Simulation summary

| crystal | symmetry | functional | remark | result | observed |
|---|---|---|---|---|---|
| BaSn₂O₂(OH)₂ | P2₁/m | HSE06 | - | optical permittivity ε_opt 4.20; refractive index 2.05; optical anisotropy Δn 0.254; sub-bandgap reflectance 0.118; αel 18.1 Å³ per formula unit | - |
| CaY₄Si₃O₁₃ | P6₃ | r²SCAN | - | optical permittivity ε_opt 3.39; lattice contribution to the static dielectric constant 12.9; refractive index 1.84; optical anisotropy Δn 0.008; sub-bandgap reflectance 0.088; αel 27.2 Å³ per formula unit | CaY4Si3O13 (P63/m): refractive index 1.816 (single crystal, along c, 300 K, Nd-doped) |
| K₄BaSi₃O₉ | Ama2 | r²SCAN | - | optical permittivity ε_opt 2.57; lattice contribution to the static dielectric constant 5.69; refractive index 1.60; optical anisotropy Δn 0.005; sub-bandgap reflectance 0.054; αel 22.2 Å³ per formula unit | - |
| CaNiO₃ | P6₃/mmc | HSE06 | - | optical permittivity ε_opt 5.62; refractive index 2.37; optical anisotropy Δn 0.763; sub-bandgap reflectance 0.165; αel 7.89 Å³ per formula unit | - |
| Se2O2F2 | C2 | r²SCAN and r²SCAN+rVV10 | - | optical permittivity ε_opt 4.05; lattice contribution to the static dielectric constant 4.90; refractive index 2.01; optical anisotropy Δn 0.442; sub-bandgap reflectance 0.113; αel 11.3 Å³ per formula unit | - |
| BaMgZn₂F₈ | P1̄ | HSE06 | - | optical permittivity ε_opt 2.13; refractive index 1.46; optical anisotropy Δn 0.054; sub-bandgap reflectance 0.035; αel 11.0 Å³ per formula unit | - |
| Lu₅Y₃O₁₂ | I2₁2₁2₁ | r²SCAN | - | optical permittivity ε_opt 3.82; lattice contribution to the static dielectric constant 8.97; refractive index 1.95; optical anisotropy Δn 0.002; sub-bandgap reflectance 0.104; αel 33.0 Å³ per formula unit | - |
| Sr4Zr4O11 | Pm | r²SCAN | - | optical permittivity ε_opt 6.63; lattice contribution to the static dielectric constant 36.6; refractive index 2.58; optical anisotropy Δn 0.196; sub-bandgap reflectance 0.194; αel 43.4 Å³ per formula unit | - |
| beta-BaV₂(P₂O₇)₂ | - | r²SCAN+U and HSE06 | - | optical permittivity ε_opt 2.78; lattice contribution to the static dielectric constant 4.79; refractive index 1.67; optical anisotropy Δn 0.029; sub-bandgap reflectance 0.063; αel 25.4 Å³ per formula unit | - |
| barium pyrosulfate (BaS₂O₇) | P1̄ | r²SCAN | - | optical permittivity ε_opt 2.12; lattice contribution to the static dielectric constant 3.86; refractive index 1.46; optical anisotropy Δn 0.022; sub-bandgap reflectance 0.035; αel 12.4 Å³ per formula unit | - |
| MgMnN₂ | R3̄m | r²SCAN and HSE06 | - | optical permittivity ε_opt 9.85; lattice contribution to the static dielectric constant 13.6; refractive index 3.14; optical anisotropy Δn 0.905; sub-bandgap reflectance 0.267; αel 6.45 Å³ per formula unit | - |
| Sr₄MgSi₂N₆ | Fddd | r²SCAN | - | optical permittivity ε_opt 4.73; lattice contribution to the static dielectric constant 13.2; refractive index 2.18; optical anisotropy Δn 0.036; sub-bandgap reflectance 0.137; αel 26.5 Å³ per formula unit | - |
| Zn₂Mn₃O₈ | P6₃mc | HSE06 | - | optical permittivity ε_opt 5.74; refractive index 2.40; optical anisotropy Δn 0.503; sub-bandgap reflectance 0.169; αel 19.4 Å³ per formula unit | - |
| CrTi2F9 | C2 | HSE06 | - | optical permittivity ε_opt 2.28; refractive index 1.51; optical anisotropy Δn 0.017; sub-bandgap reflectance 0.041; αel 12.7 Å³ per formula unit | - |
| BiPdSbO₆ | P312 | HSE06 | - | optical permittivity ε_opt 6.04; refractive index 2.46; optical anisotropy Δn 0.140; sub-bandgap reflectance 0.178; αel 17.8 Å³ per formula unit | - |
| SrMnHfN3 | P21/m | HSE06 | - | optical permittivity ε_opt 6.73; refractive index 2.59; optical anisotropy Δn 0.653; sub-bandgap reflectance 0.197; αel 14.3 Å³ per formula unit | - |
| SrCu3O4 | Cmmm | HSE06 | - | optical permittivity ε_opt 4.38; refractive index 2.09; optical anisotropy Δn 0.508; sub-bandgap reflectance 0.125; αel 13.4 Å³ per formula unit | - |
| CaTe₃O₈ | C2/c | r²SCAN | - | optical permittivity ε_opt 4.49; lattice contribution to the static dielectric constant 15.1; refractive index 2.12; optical anisotropy Δn 0.298; sub-bandgap reflectance 0.129; αel 20.8 Å³ per formula unit | refractive index 2.095 (carlfriesite, single crystal, at 589 nm), size of the birefringence 0.208 (at 589 nm, difference of the sodium-light indices of Williams and Gaines) |
| Sm2O3 | Ia-3 | r²SCAN | - | optical permittivity ε_opt 3.92; lattice contribution to the static dielectric constant 9.92; refractive index 1.98; optical anisotropy Δn 0.000; sub-bandgap reflectance 0.108; αel 9.62 Å³ per formula unit | - |
| Pb₃Ga₃SbSi₂O₁₄ | P321 | HSE06 | - | optical permittivity ε_opt 3.76; refractive index 1.94; optical anisotropy Δn 0.014; sub-bandgap reflectance 0.102; αel 35.3 Å³ per formula unit | - |
| SrLa₂Te₄ | Cmcm | HSE06 | - | optical permittivity ε_opt 6.98; refractive index 2.64; optical anisotropy Δn 0.053; sub-bandgap reflectance 0.203; αel 42.4 Å³ per formula unit | - |
| Li₃RhH₆ | Pnma | r²SCAN | has imaginary modes | optical permittivity ε_opt 3.95; refractive index 1.99; optical anisotropy Δn 0.104; sub-bandgap reflectance 0.109; αel 9.99 Å³ per formula unit; highest polar longitudinal optical phonon frequency 2110 cm⁻¹ | - |
| BiZn₂VO₆ | P1̄ | r²SCAN | - | optical permittivity ε_opt 4.60; lattice contribution to the static dielectric constant 10.2; refractive index 2.15; optical anisotropy Δn 0.070; sub-bandgap reflectance 0.133; αel 16.9 Å³ per formula unit | - |
| calcium thiocyanate (Ca(SCN)₂) | C2/c | r²SCAN | - | optical permittivity ε_opt 3.51; lattice contribution to the static dielectric constant 3.99; refractive index 1.87; optical anisotropy Δn 0.337; sub-bandgap reflectance 0.092; αel 13.2 Å³ per formula unit | - |
| BaMo4O8(PO4)2 | I-42m | HSE06 | - | optical permittivity ε_opt 3.52; refractive index 1.88; optical anisotropy Δn 0.088; sub-bandgap reflectance 0.093; αel 34.3 Å³ per formula unit | - |
| BiGa₂Al(BO₃)₄ | C2 | HSE06 | - | optical permittivity ε_opt 3.51; refractive index 1.87; optical anisotropy Δn 0.094; sub-bandgap reflectance 0.093; αel 20.8 Å³ per formula unit | - |
| LBO (LiB3O5) | Pna21 | r²SCAN | - | optical permittivity ε_opt 2.56; lattice contribution to the static dielectric constant 2.99; refractive index 1.60; optical anisotropy Δn 0.044; sub-bandgap reflectance 0.053; αel 6.53 Å³ per formula unit | refractive index 1.6 (single crystal), size of the birefringence 0.045 (single crystal, approximate) |
| natroxalate (sodium oxalate) | - | r²SCAN | - | optical permittivity ε_opt 2.28; lattice contribution to the static dielectric constant 2.87; refractive index 1.51; optical anisotropy Δn 0.169; sub-bandgap reflectance 0.041; αel 6.64 Å³ per formula unit | refractive index 1.415 (at 589 nm, least principal value) |
| aluminium sulfide (Al₂S₃) | I4₁/amd | r²SCAN | - | optical permittivity ε_opt 5.51; lattice contribution to the static dielectric constant 5.03; refractive index 2.35; optical anisotropy Δn 0.002; sub-bandgap reflectance 0.162; αel 13.3 Å³ per formula unit | - |
| PN2H | P212121 | HSE06 | - | optical permittivity ε_opt 3.44; refractive index 1.85; optical anisotropy Δn 0.106; sub-bandgap reflectance 0.090; αel 4.15 Å³ per formula unit | - |
| elpasolite Cs₂NaTbCl₆ | - | HSE06 | - | optical permittivity ε_opt 2.66; refractive index 1.63; optical anisotropy Δn 0.000; sub-bandgap reflectance 0.058; αel 25.8 Å³ per formula unit | - |
| monoclinic lithium zirconate | - | r²SCAN | - | optical permittivity ε_opt 3.87; lattice contribution to the static dielectric constant 27.6; refractive index 1.97; optical anisotropy Δn 0.146; sub-bandgap reflectance 0.106; αel 7.08 Å³ per formula unit | - |